DFT results

formula & symmetry & case & method & remark & result & expt. \\
\hline
AuTa3 & Cmmm & external pressure of 8 GPa & EAM (force field) & doubtful: it relaxed to a cell whose proportions differ from the given one's by over 8% & atomic volume 17 Å^3/atom & AuTa3 (Pm-3n) at ambient pressure: volume 17.78 Å³/atom (diffraction) \\
Ag2ZnSiSTe3 & Cm & - & r2SCAN & - & calculated Eg 0.5 eV & - \\
Au3Lu2Y & P4/mmm & - & PBEsol & - & extinction coefficient k at 193 nm 1.989 & - \\
Ti2TaAl3 & Cmmm & - & PBEsol & - & atomic volume 16 Å^3/atom & - \\